First-principles data

Hg2Zn2Se3Te (Pm) by r2SCAN => calculated lowest direct band-gap energy E_dir 0.224 eV
TaAlCo4 (#216), using the TaNiCo4 cell parameters by LDA => electronic DOS in a window of about ±0.2 eV centered on the Fermi energy 1.236 states/eV per atom
copper scandium oxide (#33) by r2SCAN => average volume per atom 12 Å3/atom; vs lab value: CuScO2 (P63/mmc): volume 12.79 Å³/atom (250 K, diffraction)
Hf2AlN (#166) by PBEsol => elastic stiffness c13 100.4 GPa, elastic stiffness c33 258.4 GPa, elastic stiffness c44 89.97 GPa, intraband plasma frequency ωp (isotropic average) 4.305 eV, basal-plane Drude plasma energy ħω_p 4.326 eV, Drude plasma energy ħω_p along the c axis 4.262 eV
Mo2B3 (#44) by MS0 => formation enthalpy -0.3 eV/atom
Na2NiZnO4 (#10), under uniaxial strain of +2.4% in the [100] direction by r2SCAN+rVV10 => calculated band-gap energy 0.0 eV
LiRhNiIn (#216) by PBEsol => average volume per atom 14 Å3/atom
MoRu (#221), using the VRu cell parameters by r2SCAN => average nearest-neighbour interatomic distance 2.590 Å, ⟨dNN⟩ (Mo site, 8-fold coordination) 2.590 Å
Fr2LuAgI2Br4 (#139) by OFR2 => formation enthalpy -1.7 eV/atom
PdPt3 (#139), using the PdCu3 cell parameters by EAM (force field) (remark: without LO-TO splitting) => top zone-centre optical mode 243 1/cm
Al5As2P3 (#160), -1.5% (0001) biaxial strain by r2SCAN => average volume per atom 21 Å3/atom
Lu2CS (#194) by PET-MAD-S 1.6 (machine-learned potential) => isotropic shear modulus μ (Hill approximation) 94.18 GPa, VRH Young's modulus 221.0 GPa, elastic stiffness c11 233.2 GPa, elastic stiffness c12 49.95 GPa, elastic stiffness c13 48.20 GPa, elastic stiffness c33 256.8 GPa